Computed values

Compound  Space group  Case  measured  Theory  Volume [Å³/atom]
CdO  Fm-3m  +1.6% biaxial strain in the (001) plane  unstrained CdO (Fm-3m): volume = 12.94 Å³/atom (diffraction)  DFT-PBEsol  13.1